r2SCAN+rVV10 predicts that AuSiAs (R3m) has a V/N of 22 Å^3/atom.
r2SCAN+rVV10 predicts that Pd3As5Br21 (P-1) has a V/N of 32 Å^3/atom.
r2SCAN gives Th6Mn23-type Hf6Co23 a V/N of 13 Å^3/atom.
r2SCAN+U gives Fe4O5 (Cmcm) a V/N of 10 Å^3/atom. In experiments on it, the volume is 9.94 Å³/atom (diffraction).
r2SCAN+U+rVV10 gives K2Mn5Cl12 (P-1) a V/N of 27 Å^3/atom.
r2SCAN predicts that Sr2CuO2F2 (I4/mmm) has a V/N of 14 Å^3/atom.
r2SCAN+rVV10 gives NaPd2AlO6 (Cm) a V/N of 13 Å^3/atom.
r2SCAN gives Sc2TiBeC4 (Immm) a V/N of 10 Å^3/atom.
r2SCAN gives Cs2K3NaP2 (P-6m2) a V/N of 37 Å^3/atom.
r2SCAN predicts that Y3UN4 (I4/mmm) has a V/N of 15 Å^3/atom.
r2SCAN+rVV10 gives LiZn4P3 (I-4m2) a V/N of 18 Å^3/atom.
r2SCAN gives CsCr5Te4Se4 (C2/m) a V/N of 26 Å^3/atom.
r2SCAN predicts that L11 PtCu (R-3m) has a V/N of 14 Å^3/atom.
r2SCAN predicts that KAgO2 (Pmmm) has a V/N of 16 Å^3/atom.
r2SCAN+rVV10 gives CuGaBr4 (I-4) a V/N of 28 Å^3/atom.
r2SCAN gives Li4GdHg4 (I4/mmm) a V/N of 20 Å^3/atom.